Simulation summary

formula & symmetry & system & method & result & experiment \\
\hline
AlCoHf & #157 & Ru on the Co site (9-fold site), 1/9 substitution & DFT-r2SCAN & unit-cell parameter a 6.906 Å; unit-cell edge length c 3.342 Å; average nearest-neighbor distance at the 9-coordinate dopant site 2.701 Å; volumetric strain based on volume per atom 1.205 % & - \\
Cr$_{2}$YO$_{6}$ & #162 & Ti on the Cr site, 1/6 substitution & DFT-r2SCAN & unit-cell parameter a 4.952 Å; unit-cell edge length c 4.820 Å; average nearest-neighbor distance at the 6-coordinate dopant site 1.943 Å; volumetric strain based on volume per atom 1.163 % & - \\
Zr2VSe6 & - & sheet & DFT-PBEsol & unit-cell parameter a 6.227 Å; thickness excluding van der Waals radii 3.168 Å & - \\
Sr3SiO5 & P4/ncc & H substituting for O (5-fold site), 1 in 20 & DFT-HSE06 & unit-cell parameter a 7.060 Å; unit-cell edge length c 10.84 Å; average nearest-neighbor distance at the 5-coordinate dopant site 2.543 Å; volumetric strain based on volume per atom 1.615 % & - \\
AlGa$_{2}$B$_{5}$N$_{8}$ & #160 & C on the N site (site 6 of 8), with 12.5% carbon & DFT-r2SCAN & unit-cell parameter a 2.780 Å; unit-cell edge length c 56.09 Å; ⟨d$_{NN}$⟩ at the dopant site 1.583 Å; volumetric strain based on volume per atom 0.590 % & - \\
orthorhombic Al$_{6}$Mn & - & Si on the Al site (site 1 of 3), 1/36 substitution & DFT-r2SCAN & unit-cell parameter a 7.449 Å; lattice constant b 6.423 Å; unit-cell edge length c 8.687 Å; average nearest-neighbor distance at the 11-coordinate dopant site 2.692 Å; volumetric strain based on volume per atom -0.671 % & - \\
ordered W$_{0.5}$Mo$_{0.5}$Si$_{2}$C$_{3}$ & #156 & - & DFT-r2SCAN & unit-cell parameter a 3.096 Å; unit-cell edge length c 16.17 Å & - \\
ordered W$_{0.5}$Mo$_{0.5}$S$_{0.5}$Se$_{1.5}$ & #25 & Sb on the S site, 1/8 substitution & r2SCAN+D3(BJ) & unit-cell parameter a 3.286 Å; lattice constant b 12.86 Å; unit-cell edge length c 5.683 Å; average nearest-neighbor distance at the 3-coordinate dopant site 2.737 Å; volumetric strain based on volume per atom 0.668 % & - \\
Pd$_{2}$LaSbP & #129 & - & DFT-r2SCAN & unit-cell parameter a 4.520 Å; unit-cell edge length c 10.04 Å; D$_{calc}$ 8.163 g/cm3; nearest-neighbor distance averaged over all atoms 2.690 Å; smallest interatomic separation 2.451 Å & - \\
Cd$_{6}$SSe$_{2}$Te$_{3}$ & #25 & As on the Se site, 1/4 substitution & DFT-r2SCAN & unit-cell parameter a 4.462 Å; lattice constant b 13.42 Å; unit-cell edge length c 6.248 Å; average nearest-neighbor distance at the 4-coordinate dopant site 2.614 Å; volumetric strain based on volume per atom -0.329 % & - \\
TaNb$_{4}$TiC$_{6}$ & #1 & S on the C site (next to 3 Nb, 1 Ta and 2 Ti), 1/18 substitution & DFT-r2SCAN & unit-cell parameter a 3.171 Å; lattice constant b 6.358 Å; unit-cell edge length c 7.114 Å; average nearest-neighbor distance at the 6-coordinate dopant site 2.448 Å; volumetric strain based on volume per atom 2.536 % & - \\
AlCo$_{4}$Sc & #216 & Ni on the Co site, 1/16 substitution & DFT-PBEsol & unit-cell parameter a 6.650 Å; average nearest-neighbor distance at the 6-coordinate dopant site 2.369 Å; volumetric strain based on volume per atom 0.065 % & - \\
Ga$_{4}$InAgTe$_{8}$ & #5 & - & DFT-r2SCAN & unit-cell parameter a 8.736 Å; lattice constant b 11.89 Å; unit-cell edge length c 8.742 Å; lattice angle β of the conventional cell 90.25 degrees & - \\
ordered SrHf$_{0.5}$Ti$_{0.5}$O$_{3}$ & #12 & Sn on the Ti site, 1/4 substitution & DFT-HSE06 & unit-cell parameter a 9.804 Å; lattice constant b 5.674 Å; unit-cell edge length c 5.695 Å; average nearest-neighbor distance at the 6-coordinate dopant site 2.032 Å; volumetric strain based on volume per atom 1.367 % & - \\
hexagonal lithium peroxide & #194 & - & DFT-HSE06 & unit-cell parameter a 3.117 Å; unit-cell edge length c 7.610 Å & a = 3.183, c = 7.726 Å (diffraction) \\
AlZnTi$_{3}$ & #15 & Hg on the Al site, 1/6 substitution & DFT-r2SCAN & unit-cell parameter a 3.967 Å; lattice constant b 20.48 Å; unit-cell edge length c 3.968 Å; average nearest-neighbor distance at the 12-coordinate dopant site 2.874 Å; volumetric strain based on volume per atom 0.992 % & - \\
InPd$_{2}$Sr$_{5}$ & #69 & Ca on the Sr site (3-fold site), 1/20 substitution & DFT-r2SCAN & unit-cell parameter a 11.81 Å; lattice constant b 11.80 Å; unit-cell edge length c 15.38 Å; average nearest-neighbor distance at the 3-coordinate dopant site 3.154 Å; volumetric strain based on volume per atom -0.881 % & - \\
phi-In$_{2}$Ag & - & Y on the Ag site, with 25% yttrium & DFT-r2SCAN & unit-cell parameter a 6.933 Å; unit-cell edge length c 5.992 Å; average nearest-neighbor distance at the 10-coordinate dopant site 3.177 Å; volumetric strain based on volume per atom 6.498 % & - \\
Si$_{4}$C$_{3}$Ge & #6 & - & DFT-r2SCAN & unit-cell parameter a 6.633 Å; lattice constant b 3.223 Å; unit-cell edge length c 9.821 Å; D$_{calc}$ 3.695 g/cm3; nearest-neighbor distance averaged over all atoms 1.955 Å; lattice angle β of the conventional cell 108.9 degrees & - \\
InZn$_{3}$Y$_{4}$ & #166 & - & DFT-r2SCAN & unit-cell parameter a 5.112 Å; unit-cell edge length c 25.11 Å & - \\
wurtzite indium(III) arsenide & - & Zn on the In site, 1/24 substitution & DFT-r2SCAN & unit-cell parameter a 4.292 Å; unit-cell edge length c 7.062 Å; average nearest-neighbor distance at the 4-coordinate dopant site 2.482 Å; volumetric strain based on volume per atom -1.072 % & - \\
TiMo2Al8 & Cm & Zr substituting for Ti, 1 in 5 & DFT-r2SCAN & unit-cell parameter a 9.267 Å; lattice constant b 3.716 Å; unit-cell edge length c 9.976 Å; average nearest-neighbor distance at the 12-coordinate dopant site 2.862 Å; volumetric strain based on volume per atom 0.853 % & - \\
Zn$_{2}$CuPt$_{9}$ & #123 & Mg on the Zn site, 1/8 substitution & DFT-r2SCAN & unit-cell parameter a 3.887 Å; unit-cell edge length c 11.66 Å; average nearest-neighbor distance at the 12-coordinate dopant site 2.768 Å; volumetric strain based on volume per atom 0.219 % & - \\
Sc$_{5}$S$_{7}$ & #12 & - & DFT-r2SCAN & unit-cell parameter a 12.05 Å; lattice constant b 3.581 Å; unit-cell edge length c 11.07 Å & - \\
D88 pentatitanium trisilicide & - & Cu on the Ti site (15-fold site), 1/20 substitution & DFT-PBEsol & unit-cell parameter a 7.383 Å; unit-cell edge length c 5.084 Å; average nearest-neighbor distance at the 15-coordinate dopant site 2.965 Å; volumetric strain based on volume per atom -0.594 % & - \\
Au5In & P4/mmm & Pb substituting for In, 1 in 4 & DFT-r2SCAN & unit-cell parameter a 3.633 Å; unit-cell edge length c 8.539 Å; average nearest-neighbor distance at the 10-coordinate dopant site 2.997 Å; volumetric strain based on volume per atom 1.725 % & - \\
stannic oxide & - & In on the Sn site in a sheet, 1/12 substitution & DFT-r2SCAN & unit-cell parameter a 3.206 Å; thickness excluding van der Waals radii 2.003 Å; average nearest-neighbor distance at the 6-coordinate dopant site 2.162 Å; per-atom area change ΔA/A$_{0}$ 0.651 % & - \\
A15 AlV$_{3}$ & - & In on the Al site, with 12.5% indium & DFT-r2SCAN & unit-cell parameter a 4.805 Å; average nearest-neighbor distance at the 12-coordinate dopant site 2.785 Å; volumetric strain based on volume per atom 1.376 % & - \\
GaZn$_{3}$Ag$_{4}$Ba$_{2}$ & #115 & - & DFT-r2SCAN & unit-cell parameter a 4.724 Å; unit-cell edge length c 10.46 Å & - \\
NiAs-type IrSn & P63/mmc & Co substituting for Sn, 5.56% Co & DFT-r2SCAN & unit-cell parameter a 3.968 Å; unit-cell edge length c 5.631 Å; average nearest-neighbor distance at the 6-coordinate dopant site 2.564 Å; volumetric strain based on volume per atom -1.107 % & - \\
Zn$_{2}$AgLa & #225 & - & DFT-r2SCAN & unit-cell parameter a 6.916 Å & - \\
NiAs-type ScTe & P63/mmc & - & DFT-r2SCAN & unit-cell parameter a 4.160 Å; unit-cell edge length c 6.864 Å & a = 4.12, c = 6.748 Å (NiAs type, 298 K) \\